| Compound | Space group | Case | Theory | Remark | Result | measured |
|---|---|---|---|---|---|---|
| Sr$_{4}$SeS$_{3}$ | #123 | hole transport | r2SCAN+SOC | - | thermoelectric power (TEP) at 300 K with doping of 1e+18 per cubic centimetre 482 μV/K; thermoelectric power (TEP) at 300 K with doping of 1e+19 per cubic centimetre 289 μV/K; thermoelectric power (TEP) at 300 K with doping of 1e+20 per cubic centimetre 125 μV/K; thermoelectric power (TEP) at 300 K with doping of 1e+21 per cubic centimetre 44 μV/K | - |
| NiVF6 | P-1 | - | r2SCAN+U | - | vibrational free energy at 50 K 57 meV per atom; vibrational free energy at 100 K 56 meV per atom; vibrational free energy at 200 K 45 meV per atom; vibrational free energy at 298 K 27 meV per atom; vibrational free energy at 600 K -68 meV per atom; vibrational free energy at 1000 K -250 meV per atom | - |
| BaZr4(PO4)6 | R-3 | - | r²SCAN | - | ΔE$_{hull}$ 0.0 meV per atom; cohesive energy E$_{c}$ 6.27 eV per atom; ρ$_{calc}$ 3.40 g/cc | - |
| Sr3CaIr2O9 | P21/c | at 600 K | r²SCAN | - | frequency ω at which the normalized cumulative κ$_{L}$ reaches 50% 47 cm^-1; frequency ω at which the normalized cumulative κ$_{L}$ reaches 90% 92 cm^-1 | - |
| Nb$_{5}$Ge$_{3}$ (niobium germanide) | #140 | - | r²SCAN | - | wavenumber shift per unit pressure of the highest-lying mode 2.6 cm-1/GPa; Gruneisen parameter of the highest phonon mode 1.58; minimum mode Grüneisen parameter for frequencies at or above 50 cm-1 1.2; incompressibility 193 GPa | - |
| skutterudite CoP$_{3}$ | - | hole transport | r2SCAN+SOC | The undoped crystal's own electrons and holes change the coefficient by 10 μV/K or more up to 10¹⁹ per cm³ at 300 K, up to 10¹⁹ at 600 K and up to 10²⁰ at 900 K, and the second set's often at heavier doping and lower temperature too. Those values hang on the overlap, and on giving electrons and holes the same relaxation time. r2SCAN can close a real gap. HSE06 gives these bands a gap of 0.17 eV | max. power factor/τ (T = 300 K) 0.96 ×10¹⁰ W/(m K² s); max. power factor/τ (T = 600 K) 2.9 ×10¹⁰ W/(m K² s); max. power factor/τ (T = 900 K) 5.2 ×10¹⁰ W/(m K² s) | - |
| CuAuIn2Te4 | I-4 | at 300 K | r2SCAN+rVV10 | - | lattice thermal conductivity 0.99 W m-1 K-1; phonon thermal conductivity of the isotopically pure crystal 0.99 W m-1 K-1; lattice thermal conductivity at a grain size of 100 nm 0.66 W m-1 K-1; lattice thermal diffusivity α$_{L}$ 0.76 mm²/s; constant-volume heat capacity 1.29 MJ/(m³ K); specific-heat-weighted anharmonic phonon linewidth in percent of frequency 5.1 | - |
| GeO$_{2}$ | #46 | - | HSE | - | electronic dielectric constant 2.23; refractive index n 1.49; birefringence Δn 0.040; sub-gap reflectivity R 0.039; electronic polarizability 4.00 Å³ per formula unit | GeO2 (P42/mnm): electronic permittivity 4.1 (in the basal plane); GeO2 (hexagonal, P3121): size of the birefringence 0.04; GeO2 (quartz, P3121): refractive index 1.735 |
| CuZrF$_{6}$·4H$_{2}$O | #14 | - | r2SCAN+rVV10 | - | phonon cut-off frequency ν$_{max}$ 3587 cm^-1; maximum ω$_{LO}$(Γ) 3587 cm^-1; average phonon wavenumber 866 cm^-1; Debye temperature θ$_{D}$ from the average phonon frequency 1661 K; largest phonon band gap 1761 cm^-1; vibrational energy at 0 K 161.0 meV per atom | - |
| Ca2MnWN4 | Pmn21 | - | r²SCAN | without LO-TO splitting | ω$_{max}$(Γ) 885 cm^-1 | - |
| Mn$_{3}$C (manganese carbide) | #62 | - | r²SCAN | - | phonon cut-off frequency ν$_{max}$ 579 cm^-1; average phonon wavenumber 270 cm^-1; Debye temperature θ$_{D}$ from the average phonon frequency 518 K; largest phonon band gap 86 cm^-1; vibrational energy at 0 K 50.2 meV per atom; constant-volume specific heat (Cv, 298 K) 0.482 kJ/(kg K) | - |
| VCl$_{3}$ (vanadium chloride) | #2 | - | r2SCAN+U+rVV10 and HSE06 | - | centre of the most intense infrared absorption band 277 cm^-1; absolute infrared intensity of the most intense band 296 km/mol; total infrared intensity 893 km/mol; ω$_{LO}$,max 403 cm^-1 | - |
| SrAgScSe3 | P21/m | - | r²SCAN | - | vibrational free energy at 50 K 23 meV per atom; vibrational free energy at 100 K 18 meV per atom; vibrational free energy at 200 K -7 meV per atom; vibrational free energy at 298 K -43 meV per atom; vibrational free energy at 600 K -197 meV per atom; vibrational free energy at 1000 K -461 meV per atom | - |
| Rb$_{2}$PtS$_{2}$ (rubidium platinum sulfide) | #71 | for T = 300 K | r2SCAN+rVV10 | - | lattice thermal conductivity 4.0 W m-1 K-1; phonon thermal conductivity of the isotopically pure crystal 4.1 W m-1 K-1; lattice thermal conductivity at a grain size of 100 nm 2.9 W m-1 K-1; lattice thermal diffusivity α$_{L}$ 2.7 mm²/s; constant-volume heat capacity 1.51 MJ/(m³ K); specific-heat-weighted anharmonic phonon linewidth in percent of frequency 1.9 | - |
| Li$_{5}$NBr$_{2}$ | #71 | - | r²SCAN | - | electronic dielectric constant 3.45; ε$_{ion}$ 4.21; refractive index n 1.86; birefringence Δn 0.028; sub-gap reflectivity R 0.090; electronic polarizability 14.7 Å³ per formula unit | - |
| SrPtRuO$_{6}$ (strontium platinum ruthenium oxide) | #149 | for T = 300 K | r²SCAN | - | frequency ω at which the normalized cumulative κ$_{L}$ reaches 50% 62 cm^-1; frequency ω at which the normalized cumulative κ$_{L}$ reaches 90% 153 cm^-1 | - |
| MgZnSe$_{2}$ (magnesium zinc selenide) | #31 | - | r²SCAN | - | powder SHG coefficient 8.54 pm/V; largest nonlinear optical coefficient d with fundamental and second harmonic polarised in the same direction 12.5 pm/V; Miller's delta 0.116 pm/V | - |
| PdGeS$_{3}$ | #12 | - | r2SCAN+rVV10 | - | vibrational free energy at 50 K 43 meV per atom; vibrational free energy at 100 K 40 meV per atom; vibrational free energy at 200 K 25 meV per atom; vibrational free energy at 298 K 1 meV per atom; vibrational free energy at 600 K -115 meV per atom; vibrational free energy at 1000 K -326 meV per atom | - |
| famatinite Cu$_{3}$SbS$_{4}$ | - | - | PBEsol+SOC | - | resistivity ρ$_{a}$ at T = 300 K 72 micro-ohm cm; electrical resistivity along the c axis at 300 K 110 micro-ohm cm | - |
| KCaBe2(BO3)2F | P-31c | - | r²SCAN | - | closest B–O contact distance 1.38 Å; closest Be–O contact distance 1.60 Å; closest Be–F contact distance 1.70 Å; closest Ca–O contact distance 2.38 Å; closest K–F contact distance 2.72 Å | - |
| Ba$_{3}$CaTi$_{2}$O$_{8}$ (barium calcium titanium oxide) | #164 | hole transport | r2SCAN+SOC | - | thermoelectric power (TEP) at 300 K with doping of 1e+18 per cubic centimetre 788 μV/K; thermoelectric power (TEP) at 300 K with doping of 1e+19 per cubic centimetre 590 μV/K; thermoelectric power (TEP) at 300 K with doping of 1e+20 per cubic centimetre 391 μV/K; thermoelectric power (TEP) at 300 K with doping of 1e+21 per cubic centimetre 191 μV/K | - |
| inverse spinel Ga$_{2}$NiO$_{4}$ | #74 | - | r2SCAN+U | - | Ni RMS displacement per axis at 298 K 0.060 Å; Ga RMS displacement per axis at 298 K 0.059 Å; O RMS displacement per axis at 298 K 0.066 Å | - |
| NiO$_{2}$ (nickel oxide) | #186 | for T = 600 K | r2SCAN+U+rVV10 | - | frequency ω at which the normalized cumulative κ$_{L}$ reaches 50% 173 cm^-1; frequency ω at which the normalized cumulative κ$_{L}$ reaches 90% 345 cm^-1 | - |
| cubic ZnLiSb | - | - | r²SCAN | signs depend on the cell's orientation | frequency-doubling coefficient d$_{14}$ -220 pm/V | - |